GAM gives In6AlAs6Sb [R3m] (at 4 GPa) a V/N of 28.5 A^3/atom.

WC gives Hf3VP4 [P3m1] a V/N of 16.6 A^3/atom.

PBEsol gives cubic Ti$_2$MoAu [Fm$\bar{3}$m, cubic] an intrinsic resistivity at 300 K of 23.2 μΩ·cm.

r²SCAN gives rhombohedral Zr$_2$N [R$\bar{3}$m, rhombohedral] a lowest Γ-point phonon frequency excluding acoustic modes (imaginary reported as negative) of 158.4 1/cm.

PBEsol gives tetragonal Zr$_5$Ga [P4/mmm, tetragonal] an elastic tensor component C$_{33}$ of 124.1 GPa, an elastic tensor component C$_{44}$ of 50.19 GPa, a ν$_{VRH}$ of 0.358, a polycrystalline longitudinal sound velocity of 4.580 km/s, a polycrystalline shear wave velocity of 2.152 km/s and an elastic-constant Debye temperature T$_D$ of 261.4 K.

r²SCAN predicts that Cs2Na2SeTe [P4mm] has a theoretical lowest direct bandgap of 2.651 eV.

MACE-MPA-0 (machine-learned potential) predicts that tetragonal MgY$_2$Rh [P4/mmm, tetragonal] has a V/N of 24.0 A^3/atom.

r2SCAN+SOC gives orthorhombic ZrHfGe$_2$O$_8$ [Immm, orthorhombic] (at 5 GPa) a V/N of 10.8 A^3/atom.

SevenNet-0 (machine-learned potential) predicts that hexagonal NbZr$_2$ [P6/mmm, hexagonal] (remark: without LO-TO splitting) has a highest optical phonon frequency at Γ of 151 1/cm.

M08-SO gives zircon-type scandium orthovanadate a theoretical E$_g$ of 7.38 eV. As measured, it has an optical gap of 3.49 eV (77 K, lowest band of the luminescence excitation spectrum).

HSE06 gives trigonal RbLiCdO$_2$ [P3m1, trigonal] a theoretical E$_g$ of 2.72 eV.

r²SCAN predicts that tetragonal Zr$_2$Ir [I4/mcm, tetragonal] (+3% shear strain between [100] and [001]) has an average DOS within approximately ±0.2 eV of the Fermi level of 0.989 states/eV per atom, an energy difference ΔE with respect to the unstrained lattice of 2.437 meV atom⁻¹ and a tangential stress of 1.245 GPa.

PET-OMat-S (machine-learned potential) gives tetragonal IrRh$_2$Ga$_3$ [P4/mmm, tetragonal] (remark: without LO-TO splitting) a highest optical phonon frequency at Γ of 233 1/cm.

PBEsol on HSE06 bands+SOC predicts that orthorhombic TiSiC$_2$ [Pmc2$_1$, orthorhombic] has a direction-averaged μ$_e$ at 300 K of 68.99 cm2/V·s and a p-type carrier mobility at 300 K (orientational average) of 197.4 cm2/V·s.

LDA predicts that monoclinic SnFBr [C2/m, monoclinic] (remark: without LO-TO splitting) has a highest optical phonon frequency at Γ of 278 1/cm.

LDA predicts that cubic PdGe (palladium monogermanide) [P2$_1$3, cubic] (remark: doubtful: the average over energy may be far from the value at the Fermi level itself, and can even change the other way) has an average DOS within approximately ±0.2 eV of the Fermi level of 0.293 states/eV per atom.

PET-OMat-S (machine-learned potential) gives rhombohedral Ga$_7$P$_3$N$_2$Sb$_2$ [R3m, rhombohedral] a formation enthalpy of -0.07 eV atom⁻¹.

Stillinger-Weber (force field) predicts that trigonal CdZn$_2$Se$_3$ [P3m1, trigonal] (at 4.5 GPa) (remark: without LO-TO splitting) has a highest optical phonon frequency at Γ of 346 1/cm.

r2SCAN+SOC predicts that orthorhombic RbLiBr$_2$ [Immm, orthorhombic] has a theoretical lowest direct bandgap of 4.822 eV.

PBE0 gives MgZn2O3 [P3m1] (at 20 GPa) a theoretical E$_g$ of 3.98 eV. In experiments on MgZn2O3 (alloy, P63mc), the band gap is 3.99 eV (film, optical transmission).

DD-RSH-CAM gives trigonal ScInWO$_6$ [P$\bar{3}$1c, trigonal] a theoretical E$_g$ of 5.17 eV.

r²SCAN predicts that monoclinic InCuSnS$_3$ [P2$_1$/m, monoclinic] has a polycrystalline shear wave velocity of 1.667 km/s and an elastic-constant Debye temperature T$_D$ of 202.6 K.

PBEsol gives MoSi2-type Cr$_2$Al (-1.6% biaxial strain in the (110) plane) (remark: without LO-TO splitting) a highest optical phonon frequency at Γ of 412 1/cm.

HISS predicts that cubic MnCoNiMg [F$\bar{4}$3m, cubic] has an average DOS within approximately ±0.2 eV of the Fermi level of 0.433 states/eV per atom, a spin polarization near the Fermi level of -38.67 % and a largest on-site spin moment of 4.342 μ_B.

MS0 predicts that monoclinic Ba$_2$AuIn$_3$ [Cm, monoclinic] has an average DOS within approximately ±0.2 eV of the Fermi level of 0.706 states/eV per atom.

PET-MAD-S 1.6 (machine-learned potential) gives trigonal Ga$_4$AlBSb$_6$ [P3m1, trigonal] a V/N of 27.1 A^3/atom.

SevenNet-l3i5 (machine-learned potential) gives WMoN [Imma] a formation enthalpy of -0.19 eV atom⁻¹.

LDA predicts that Ca2Sn3PbTe6 [C2] has a theoretical E$_g$ of 0.59 eV.

optB88-vdW gives Au2RuBr6 [R-3] (on the lattice of Ag2RuBr6) a net magnetic moment μ of 0.09 Bohr magnetons per atom.

PET-OMat-S+D3(BJ) (machine-learned potential) gives rhombohedral SrCdAsI [R$\bar{3}$m, rhombohedral] (on the lattice of SrZnAsI) (remark: without LO-TO splitting) a highest optical phonon frequency at Γ of 196 1/cm.

PBEsol gives orthorhombic Au$_2$Pt [Immm, orthorhombic] a V/N of 16.3 A^3/atom.

AM05 gives Zr2AuCu [P4/mmm] (remark: doubtful) an average DOS within approximately ±0.2 eV of the Fermi level of 1.176 states/eV per atom.